Simulation summary

crystal; space group; case; functional; remark; result; measured
Sr2TaSnO6; #123; at 10 GPa; r2SCAN meta-GGA; -; density of states within about 0.2 eV of the Fermi level 0.264 states/eV per atom; -
Sr2HfTiO6; #87; -0.5% biaxial strain in the (001) plane; SevenNet-l3i5+D3(BJ) (machine-learned potential); -; volume 12.7 Å³/atom; -
ε-ZrH2; #139; -; r2SCAN meta-GGA; -; lowest optical phonon at the zone centre (negative if imaginary) 1005 cm⁻¹; -
TiV2NbO8; #12; +1% biaxial strain in the (010) plane; DFT (PBEsol); -; net magnetic moment 0.25 μB/atom; -
Hf2ZrTiO8; #10; +1% uniaxial strain along [001]; WC; -; hole mass (harmonic mean over directions) 1.939 m_e; -
ε-Fe; -; +0.5% biaxial strain in the (0001) plane; DFT (PBEsol); -; calculated band gap 0.00 eV; unstrained Fe (phase not stated): band gap = 0 eV (a metal, no gap)
C54 TiSi2; -; +2% biaxial strain in the (001) plane; DFT (PBE); -; "lattice constant a 4.902 Å; lattice constant b 8.433 Å; lattice constant c 8.517 Å; density 3.925 g/cm³; mean distance to the nearest neighbour 2.548 Å; shortest distance from Si to its first shell of neighbours 2.541 Å"; "TiSi2 (Fddd): a = 4.8, b = 8.268, c = 8.552 Å (diffraction, on the paper's own axes); unstrained TiSi2 (Fddd): density = 4.12 g/cm³ (X-ray density)"
WMo2ReTe8; -; 2D sheet; optB86b-vdW; -; net magnetic moment 0.06 μB/atom; -
Al3GaN4; Pm-3m; -; DFT (PBEsol); -; "lattice constant a 4.098 Å; density 4.988 g/cm³; mean distance to the nearest neighbour 2.049 Å; shortest distance from Al to its first shell of neighbours 2.049 Å; longest distance from Al to its first shell of neighbours 2.049 Å"; -
NaAu2N; #123; -; DFT (PBEsol); without LO-TO splitting; highest zone-center phonon frequency 507 cm-1; -
Ru2CuAl; #31; +4.5% biaxial strain in the (001) plane; r2SCAN meta-GGA; -; density of states within about 0.2 eV of the Fermi level 0.864 states/eV per atom; -
Zr2V3Fe9P7; #174; -; DFT (PBE); -; volume 12.3 Å³/atom; -
BiSbTe3; #160; -1.5% biaxial strain in the (0001) plane; HSE06 hybrid DFT; -; calculated smallest direct gap 0.396 eV; -
VGa3; #223; -; DFT (PBEsol); "not the ground state; doubtful"; volume 15.7 Å³/atom; -
SMoO6; #85; -; DFT (PBEsol); -; volume 12.3 Å³/atom; SMoO6 (C2/c): volume = 14.02 Å³/atom (diffraction)
B2 TiPt; #221; -; AM05; -; "density of states within about 0.2 eV of the Fermi level 1.405 states/eV per atom; mean Fermi velocity 3.966 10⁵ m/s"; -
Si2GeSn; #115; +0.75% biaxial strain in the (001) plane; HSE06 hybrid DFT; -; calculated band gap 0.66 eV; -
SrTiO3; #221; on the lattice of SrHfO3; GW (G₀W₀@LDA); -; calculated smallest direct gap 3.197 eV; unstrained SrTiO3 (cubic perovskite, Pm-3m): smallest direct gap = 3.75 eV (Γ-Γ)
Ga2AlN3; #9; -; MACE-MPA-0 (machine-learned potential); -; energy relative to the Imm2 order -0.204 meV/atom; -
GeSb2SeTe3; -; sheet, +1% uniaxial strain along a shortest lattice vector, other dimensions held; DFT-LDA; doubtful; electron affinity 5.08 eV; -
TiN; -; -; rSCAN; -; "density of states within about 0.2 eV of the Fermi level 0.406 states/eV per atom; mean Fermi velocity 7.336 10⁵ m/s; shear modulus (Hill average) 200.5 GPa; Young's modulus (Hill average) 495.3 GPa; elastic constant C11 643.4 GPa; elastic constant C12 145.9 GPa"; shear modulus = 176.2 GPa, Young's modulus = 350 GPa, C11 = 631 GPa (cubic), C12 = 165 GPa (cubic)
LiFe2ZnAs2; P4mm; -1% uniaxial strain along [001]; SCAN; -; density of states within about 0.2 eV of the Fermi level 0.440 states/eV per atom; -
Sc5Al2N7; C2/m; -; PET-OMat-S (machine-learned potential); -; "shear modulus (Hill average) 144.2 GPa; Young's modulus (Hill average) 351.1 GPa; Poisson's ratio (Hill average) 0.218; longitudinal speed of sound in a polycrystal 9.795 km/s; transverse speed of sound in a polycrystal 5.884 km/s; elastic Debye temperature 878.5 K"; -
ZrTi3O8; #115; -; GW (G₀W₀@PBEsol); -; calculated band gap 3.66 eV; -
Cu3TeS3Cl; R3m; -0.8% biaxial strain in the (10-10) plane; DFT (PBE); -; calculated band gap 0.73 eV; -
CaSc2ZrO6; #155; -; BLYP; -; mean electron effective mass 0.77 m_e; -
β-Si3N4; #176; -; r2SCAN meta-GGA; without LO-TO splitting; highest zone-center phonon frequency 1069 cm-1; highest zone-centre phonon = 1045 cm⁻¹ (beta, ceramic, 300 K, micro-Raman)
Sc4YN5; #12; -; DFT-LDA; -; formation energy -2.32 eV/atom; -
Sn2SbVO6; #25; on the lattice of Pb2SbVO6; DFT (PBEsol); -; "mean distance to the nearest neighbour 1.992 Å; mean distance from the Sn site to its 6 nearest neighbours 2.543 Å"; -
GeSi2O6; C2; -1.5% biaxial strain in the (100) plane; rigid-ion Morse (force field); -; volume 13.4 Å³/atom; -
La2YAl3O9; P4/mmm; +1.5% biaxial strain in the (001) plane; HSE06@PBE; -; calculated smallest direct gap 5.136 eV; -
Au2CuSn3; C2/m; +2% uniaxial strain along [010]; DFT (PBE); doubtful; energy relative to the unstrained cell 0.523 meV/atom; -